Computed values

[r2SCAN] InAlPSb [P3m1], -1% biaxial strain in the (11-20) plane: average DOS within approximately ±0.2 eV of the Fermi level = 0.035 states/eV per atom
[PBEsol] MoIn4 [Immm], at 2 GPa: average DOS within approximately ±0.2 eV of the Fermi level = 0.623 states/eV per atom, DOS spin polarization near EF = -3.74 %, max. atomic spin moment ms = 0.881 Bohr magnetons
[LDA] BaAl2SnO6 [P4/mmm]: average DOS within approximately ±0.2 eV of the Fermi level = 0.242 states/eV per atom
[PBEsol] BiSb [Fm-3m] (remark: doubtful): average DOS within approximately ±0.2 eV of the Fermi level = 0.235 states/eV per atom, Fermi velocity averaged over the Fermi surface = 6.744 10⁵ m/s
[r2SCAN] Ru2PtNi [P3m1]: average DOS within approximately ±0.2 eV of the Fermi level = 1.244 states/eV per atom
[PBEsol] WSi2 [P6/mmm]: average DOS within approximately ±0.2 eV of the Fermi level = 0.415 states/eV per atom, Fermi velocity averaged over the Fermi surface = 8.223 10⁵ m/s, ΔE relative to P6222 = 615.0 meV/atom
[vdW-DF-C09] ScLuTi2O6 [P-3m1]: average DOS within approximately ±0.2 eV of the Fermi level = 0.454 states/eV per atom, DOS spin polarization near EF = 52.06 %, max. atomic spin moment ms = 0.461 Bohr magnetons
[vdW-DF-cx] Li2PbSbBi [P4mm]: average DOS within approximately ±0.2 eV of the Fermi level = 0.439 states/eV per atom
[r2SCAN] Pd4Se [P-421c], -0.5% biaxial strain parallel to (001): average DOS within approximately ±0.2 eV of the Fermi level = 0.459 states/eV per atom, strain energy Es = 0.372 meV/atom, mean biaxial stress (tension positive) = -0.692 GPa
[SCAN] SrPbRhO4 [I4mm]: average DOS within approximately ±0.2 eV of the Fermi level = 0.498 states/eV per atom
[RPBE+SOC] TaCrC2 [P-6m2], at 20 GPa: average DOS within approximately ±0.2 eV of the Fermi level = 0.616 states/eV per atom, Fermi velocity averaged over the Fermi surface = 3.778 10⁵ m/s
[SCAN] InBSb2 [P-4m2] (remark: doubtful): average DOS within approximately ±0.2 eV of the Fermi level = 0.096 states/eV per atom
[WC] SrPtSb [P-6m2], -0.75% biaxial strain parallel to (0001): average DOS within approximately ±0.2 eV of the Fermi level = 0.481 states/eV per atom, Fermi velocity averaged over the Fermi surface = 6.247 10⁵ m/s
[PBE] ReRu3 [P63/mmc], +1.5% biaxial strain parallel to (10-10): average DOS within approximately ±0.2 eV of the Fermi level = 0.713 states/eV per atom
[PBE] InSb [Pmmn]: average DOS within approximately ±0.2 eV of the Fermi level = 0.612 states/eV per atom, Fermi velocity averaged over the Fermi surface = 7.973 10⁵ m/s
[PBEsol] TaNb4N5 [Amm2], +2.4% biaxial strain in the (010) plane, other dimensions held: average DOS within approximately ±0.2 eV of the Fermi level = 0.084 states/eV per atom, strain energy Es = 30.51 meV/atom, mean biaxial stress (tension positive) = 18.52 GPa
[PBEsol] Ag3In3Bi2 [Pm]: average DOS within approximately ±0.2 eV of the Fermi level = 0.391 states/eV per atom
[PBEsol] CSi7 [Pm], -4.5% uniaxial strain along [100]: average DOS within approximately ±0.2 eV of the Fermi level = 0.098 states/eV per atom
[LDA (VWN)] HfPd2Te4Se2 [P3m1], +1.6% biaxial strain in the (0001) plane: average DOS within approximately ±0.2 eV of the Fermi level = 0.475 states/eV per atom
[PBEsol] InPb [Pm-3m]: average DOS within approximately ±0.2 eV of the Fermi level = 0.486 states/eV per atom, Fermi velocity averaged over the Fermi surface = 13.17 10⁵ m/s, second-order elastic constant C11 = 41.32 GPa, second-order elastic constant C12 = 47.83 GPa, second-order elastic constant C44 = 15.03 GPa
[r2SCAN] CeCdCuO4 [I4mm], +0.5% uniaxial strain parallel to [110]: average DOS within approximately ±0.2 eV of the Fermi level = 0.121 states/eV per atom, strain energy Es = 0.222 meV/atom, σ (uniaxial, tension positive) = 1.402 GPa
[PBE] AgNiO2 [R-3m], 5 GPa: average DOS within approximately ±0.2 eV of the Fermi level = 0.566 states/eV per atom, Fermi velocity averaged over the Fermi surface = 2.687 10⁵ m/s, DOS spin polarization near EF = 53.11 %, max. atomic spin moment ms = 0.511 Bohr magnetons [experimental value: AgNiO2 (2H delafossite, charge-ordered tripled cell, P6322) at ambient pressure: ordered moment 1.552 μB (for Ni, 4 K, neutron powder diffraction)]
[PBE] Sn2VSe3Te3 [P3m1]: average DOS within approximately ±0.2 eV of the Fermi level = 0.625 states/eV per atom, DOS spin polarization near EF = 40.94 %, max. atomic spin moment ms = 1.509 Bohr magnetons
[PBE] Cd3Zn3C2Te2 [Cmm2], +1.2% biaxial strain in the (001) plane (remark: doubtful): average DOS within approximately ±0.2 eV of the Fermi level = 0.225 states/eV per atom